Calculated properties

Task: estimate the DFT (PBEsol) result for V_In⁰ (site 1 of 3) in BiIn₃O₆ (space group R3, No. 146) (30-atom supercell).
Answer: mean outward shift of the defect site's first shell of neighbours 0.231 Å and largest shift of a host atom 0.436 Å

Task: estimate the DFT (PBE) result for V_Sc⁰ (site 1 of 3) in monoclinic scandium oxide (30-atom supercell).
Answer: mean outward shift of the defect site's first shell of neighbours 0.161 Å and largest shift of a host atom 0.297 Å

Q: What does HSE06 hybrid DFT give for a neutral H interstitial in zinc-blende InP (space group F-43m) (32-atom cell) (remark: doubtful: differences from other cells or methods may come from unequal k-meshes, smearings or other settings)?
A: The calculated widest gap near the Fermi level is 0.986 eV, the net spin moment of the cell is 0.998 μB and the largest spin moment on one atom is 0.035 μB.
Measurements on undoped InP (zincblende, F-43m) find a band gap of 1.34 eV (298 K, direct).

Q: What does r2SCAN+D3(BJ) give for the (11-20) surface of InGaP2 (space group P3m1) (6.0 Å film)?
A: The ionization energy is 5.73 eV.

Q: What does DFT-LDA give for Liᵢ⁰ in Li₂HfWO₆ (space group R3, No. 146) (40-atom supercell) (remark: doubtful)?
A: The net spin moment of the cell is 0.013 μB and the largest spin moment on one atom is 0.004 μB.

Q: What does DFT (PBE) give for SnSi₄C₅ (space group R3m, No. 160)?
A: The lattice constant a is 3.193 Å and the lattice constant c is 39.43 Å.

Q: What does PET-OMat-S (machine-learned potential) give for Al₃GaN₄ (space group P3m1, No. 156) (remark: doubtful: the cell and its end members may not have kept one structure)?
A: The energy of mixing from AlN and GaN in the P63mc structure is 5.374 meV/atom.

Q: What does rev-vdW-DF2 give for a neutral H interstitial in Nb2GaC (space group P63/mmc) (32-atom cell)?
A: The density of states within about 0.4 eV of the Fermi level is 0.374 states/eV per atom.

Q: What does DFT (PBE) give for Cs₂LiGaF₆ (space group P3̄m1, No. 164)?
A: The volume is 18.4 Å³ per atom.
When it is measured, the volume is 17.20 Å³/atom (diffraction).

Task: estimate the PET-OMat-S (machine-learned potential) result for LiFeP (space group P4/nmm, No. 129).
Answer: volume 13.3 Å³ per atom

Task: estimate the PBE+D3(BJ) result for Sr₆AlGaN₆ (space group P6̄, No. 174).
Answer: electron effective mass 0.20 electron masses

Q: What does rev-vdW-DF2 give for Tl₂SeS (space group Ima2, No. 46)?
A: The volume is 28.1 Å³ per atom.

Q: What does PBE+D3(BJ) give for a sheet of TaS2 (space group R-3m) (4 layers)?
A: The work function is 5.07 eV.
Measurements on TaS2 (P63/mmc) find a work function of 5.6 eV.

Q: What does PET-OMat-S+D3(BJ) (machine-learned potential) give for a neutral As-on-Zn antisite in Mg2ZnPAs (space group P3m1) (30-atom cell, from the pure elements)?
A: The formation energy is 1.76 eV.

Task: estimate the SevenNet-l3i5 (machine-learned potential) result for Si₃CGe₂ (space group P3m1, No. 156).
Answer: volume 17.6 Å³ per atom

Task: estimate the MACE-MPA-0 (machine-learned potential) result for RuIr (space group P6̄m2, No. 187).
Answer: volume 14.1 Å³ per atom

Q: What does DFT (PBEsol) give for the (0001) surface plane of low quartz (silica) (10.9 Å thick film)?
A: The mean distance to the nearest neighbour is 1.599 Å, the distance between the film's outermost nuclei is 10.00 Å and the shortest distance between two atoms is 1.525 Å.

Q: What does DFT (PBEsol) give for the (010) surface plane of TaNbAsP (space group Imm2, No. 44) (3.4 Å thick film)?
A: The mean distance to the nearest neighbour is 2.439 Å, the distance between the film's outermost nuclei is 4.849 Å and the shortest distance between two atoms is 2.406 Å.

Q: What does SevenNet-l3i5 (machine-learned potential) give for O_B in ThB₂C (space group R3̄m, No. 166) (1 in every 12 substituted)?
A: The substitution energy is -0.07 eV.

Task: estimate the r2SCAN meta-GGA result for a two-dimensional (2D) nanosheet of ScGaS₃ (space group P3m1, No. 156) (1L nanosheet) (remark: doubtful).
Answer: ionization energy 7.43 eV

Task: estimate the HSEsol result for Al₃InGa₂As₆ (space group P1, No. 1).
Answer: calculated band gap 1.46 eV

Task: estimate the MACE-MPA-0 (machine-learned potential) result for the (010) surface plane of orthorhombic nickel germanide (space group Pnma, No. 62) (7.0 Å thick film).
Answer: surface energy 1.34 J/m²

Q: What does ADP (force field) give for the (101̄0) surface plane of TaCu (space group R3̄m, No. 166) (4.0 Å thick film)?
A: The surface energy is 2.22 J/m².

Q: What does DFT (PBEsol) give for the (11-20) surface of TiWN (space group P3m1) (6.0 Å film)?
A: The work function is 3.65 eV.

Task: estimate the DFT (PBE) result for the (11-20) surface of GaAlNAs (space group P3m1) (3.6 Å film).
Answer: mean distance to the nearest neighbour 1.973 Å, distance between the film's outermost nuclei 2.902 Å and shortest distance between two atoms 1.806 Å

Q: What does DFT (PBEsol) give for BaSr₂ZrTi₂O₉ (space group P3̄m1, No. 164)?
A: The density is 5.580 g/cm³, the mean distance to the nearest neighbour is 2.133 Å, the lattice constant a is 5.652 Å, the lattice constant c is 6.922 Å, the mean distance from Ba to its 12 nearest neighbours is 2.831 Å and the mean distance from Sr to its 12 nearest neighbours is 2.824 Å.

Task: estimate the PBE+D3(BJ) result for a two-dimensional (2D) nanosheet of ZrSnSe₄ (space group P2/m, No. 10) (1L nanosheet).
Answer: formation energy -0.69 eV per atom

Q: What does DFT (PBEsol) give for Zn₅S₄Se (space group R3m, No. 160)?
A: The lattice constant a is 3.826 Å and the lattice constant c is 46.98 Å.

Q: What does PBE+rVV10L give for the (112̄0) surface plane of LiBaBi (space group P6̄m2, No. 187) (12.1 Å thick film)?
A: The work function is 3.04 eV.

Q: What does SCAN give for a two-dimensional (2D) nanosheet of GeSe (germanium selenide)?
A: The electron affinity is 3.33 eV.

Task: estimate the PBE+D3(BJ) result for a sheet of InGaSSe (space group P3m1) (2 layers) (remark: doubtful).
Answer: electron affinity 4.99 eV

Q: What does DFT (PBE) give for WMoN₂ (space group P3m1, No. 156)?
A: The lattice constant a is 2.938 Å, the lattice constant c is 6.358 Å, the density is 10.75 g/cm³, the mean distance to the nearest neighbour is 1.994 Å and the shortest distance between two atoms is 1.986 Å.